Task: estimate the vdW-DF-cx result for orthorhombic SiS2 (Ibam).
Answer: average volume per atom 24.3 Å³ per atom
Experimentally, SiS2 (Ibam) has a volume of 24.96 Å³/atom (diffraction).

Task: estimate the r2SCAN result for CaMgGa<sub>6</sub>B<sub>2</sub> (P3m1).
Answer: total magnetic moment per atom 0.00 μB/atom

Q: What does r²SCAN+rVV10 with independent particles and HSE06's gap, at long wavelengths give for GaSn<sub>2</sub>Br<sub>5</sub> (P-1)?
A: The Δn(ω→0) in the IPA is 0.054 and the independent-particle refractive index in the long-wavelength limit is 2.40.

Task: estimate the PBEsol result for NaB<sub>2</sub>P<sub>2</sub> (Pmm2) (wavelength: 633, thickness: 10).
Answer: CIELAB yellow-blue coordinate b* -8, C* value in CIELAB colour space 23, fraction of incident solar radiation absorbed by a flat surface 54 %, T<sub>vis</sub> (daylight, 10 nm thick film) 87 %, hyperbolic bandwidth 0.93 eV and variation of reflectance R with polarisation at 633 nm 56 points

Task: estimate the r2SCAN result for Lu<sub>2</sub>ZnS<sub>4</sub> (Pnma).
Answer: total magnetic moment per atom 0.00 μB/atom

Q: What does r²SCAN, of the electrons alone, at long wavelengths give for In3Sn4P3S4 (P1)?
A: The refraction index is 3.439 and the optical birefringence is 0.136.

Task: estimate the LAK result for LiZn4P3 (R3m).
Answer: mass density 4.16 g/cm^3

Task: estimate the r2SCAN result for Pb2OIF (Cmme).
Answer: ΔH<sub>f</sub> -1.58 eV/atom

Task: estimate the HSE06 result for Lu3GaZr2F20 (C2).
Answer: calculated band gap 8.23 eV

Q: What does r²SCAN, of the electrons alone give for KAsS<sub>2</sub> (Cc)?
A: The refraction index is 2.084.

Task: estimate the r²SCAN+rVV10 result for Cs2TlAsBr6 (R-3).
Answer: mass density 4.64 g/cm^3 and E<sub>coh</sub> 2.82 eV/atom

Task: estimate the r2SCAN result for TlAuTe (P2<sub>1</sub>3) (remark: without LO-TO splitting).
Answer: highest Γ-point phonon frequency 131 cm⁻¹

Q: What does r2SCAN give for CsCl-type TbMg?
A: The mass density is 5.53 g/cm^3 and the DOS at the Fermi level is 1.37 per eV per atom.

Task: estimate the r2SCAN result for SrPt<sub>2</sub>Ge<sub>2</sub> (I4/mmm).
Answer: average volume per atom 20.1 Å³ per atom

Task: estimate the PBEsol result for LaIrSi3 (I4mm).
Answer: electrical resistivity at 300 K 25.0 μΩ-cm

Q: What does a calculation of effective masses (r²SCAN on HSE06's structure, without spin-orbit coupling) give for LiScO<sub>2</sub> (I4<sub>1</sub>/amd)?
A: The average effective mass of holes with the r²SCAN functional is 1.55 m_0, the electron DOS mass is 0.89 m_0, the smallest principal value of the conduction-band effective mass tensor is 0.56 m_0, the electron effective mass in the heaviest direction is 2.33 m_0, the splitting between the lowest and next conduction bands at the conduction band minimum is 1.22 eV and the hole DOS mass is 5.56 m_0.

Task: estimate the r2SCAN result for TeO<sub>2</sub> (P3<sub>1</sub>21).
Answer: high-frequency dielectric constant ε<sub>∞</sub> (r2SCAN) 4.74
As measured, TeO2 (alpha, tetragonal paratellurite, P41212) has an electronic permittivity of 5.38 (single crystal, along c, 300 K, FT-IR reflectance).

Q: What does r2SCAN give for CsKHfO3 (Cc)?
A: The average volume per atom is 19.7 Å³ per atom.

Q: What does HSE06 give for Na3Pb2Cl7 (C2/m)?
A: The calculated minimum direct band gap is 5.10 eV.

Q: What does r²SCAN with independent particles and r²SCAN's gap, where absorption reaches 1 per μm give for Na2PdTe2 (Cmc21) (gap: own, wavelength: 589, thickness: 500) (remark: by direct transitions alone, 0.53 eV above the indirect gap)?
A: The photon energy at which the absorption coefficient reaches 1 μm⁻¹ is 1.22 eV.

Task: estimate the r²SCAN+rVV10 result for Bi<sub>2</sub>Po<sub>2</sub>S (R-3m).
Answer: average volume per atom 33.0 Å³ per atom

Task: estimate the r2SCAN result for PrLuO<sub>3</sub> perovskite (remark: 4f moments left out).
Answer: total magnetic moment per atom 0.00 μB/atom

Task: estimate the r2SCAN result for ZrTaN3 (C2/m).
Answer: ΔH<sub>f</sub> -1.35 eV/atom

Task: estimate the r2SCAN result for LiNdTi<sub>2</sub>O<sub>6</sub> (Pmc2<sub>1</sub>).
Answer: ΔH<sub>f</sub> -3.33 eV/atom

Q: What does HSE06 give for BaHBO2 (P21/c)?
A: The calculated band gap is 5.99 eV.

Task: estimate the r²SCAN with independent particles and HSE06's gap, at long wavelengths result for Ba3Ti3O6(BO3)2 (P31m).
Answer: Δn(ω→0) in the IPA 0.090 and independent-particle refractive index in the long-wavelength limit 2.01

Q: What does r²SCAN, from the optical spectrum give for Pt<sub>6</sub>Si (P4/mmm)?
A: The Drude plasma energy ħω_p is 6.22 eV.

Task: estimate the r2SCAN result for Ti3Te (Pm-3m).
Answer: average volume per atom 17.7 Å³ per atom

Task: estimate the r2SCAN result for NaLiI2 (I-42d).
Answer: ΔH<sub>f</sub> -1.39 eV/atom

Q: What does r²SCAN+rVV10 give for Hg<sub>5</sub>As<sub>2</sub>I<sub>4</sub> (Cc)?
A: The ΔH<sub>f</sub> is -0.22 eV/atom.

Task: estimate the r2SCAN result for LuCrC<sub>2</sub> (Pnma).
Answer: mass density 9.34 g/cm^3, decomposition energy (negative if stable) 85 meV atom⁻¹, E<sub>coh</sub> 6.01 eV/atom and DOS at the Fermi level 0.35 per eV per atom

Task: estimate the r2SCAN result for CaIn (Pm-3m).
Answer: total magnetic moment per atom 0.00 μB/atom